Crystal  Symmetry  System  Theory  Remark  Result  measured
Ir₈Pt  I4/mmm  -  HSE03  -  computed band gap 0.00 eV  -
InGa₂TeSe₂  Cm  -  r2SCAN+D3(BJ)-ATM  -  hole mass (harmonic mean over directions) 0.281 m_e  -
CeAgSi2  Cmcm  -  DFT-PBEsol  -  net moment 0.07 μB per atom  -
VZn3Ga3  R-3m  neutral Zn-on-V antisite, 28-atom cell  hybrid DFT (HSE06)  -  density of states within about 0.4 eV of the Fermi level 0.230 states/eV per atom  -
Ba₄SnPbBi₅  Pm  -  hybrid DFT (HSE06)  -  energy of formation -0.74 eV per atom  -
CsLiCdO₂  P1̄  (010) slab, 22.5 Å thick layer  hybrid DFT (HSE06)  -  electron affinity 1.68 eV  -
CoPtCu  P4mm  (110) surface, 3.8 Å film  DFT (r2SCAN)  -  mean distance to the nearest neighbour 2.434 Å; distance between the film's outermost nuclei 2.025 Å; shortest distance between two atoms 2.291 Å  -
Li₄UO₅  I4/m  -  DFT-PBEsol  -  lattice constant a 6.683 Å; lattice constant c 4.412 Å  a = 6.72, c = 4.451 Å (298 K, powder X-ray diffraction)
Ga₂Al₄AsSb₅  P3m1  neutral Sb vacancy defect (Vac_Sb) (site 2 of 5), 36-atom supercell, referenced to the pure elements  DFT-PBEsol  -  defect formation energy 2.95 eV  -
BaPdCuGa  R3m  (112̄0) slab, 4.4 Å thick layer  MACE-MPA-0 (machine-learned potential)  -  surface energy 0.72 J/m²  -
ordered Mg₀.₅Zn₀.₂₅Cd₀.₂₅Te₀.₁₂₅S₀.₁₂₅Se₀.₇₅  Cm  -  PET-OMat-S (machine-learned potential)  -  transverse speed of sound in a polycrystal 2.020 km/s; elastic Debye temperature 224.7 K  -
K2NiF4-type Sr₂VO₄  -  (001) slab, 18.9 Å thick layer  DFT-PBEsol  doubtful  work function 1.82 eV  -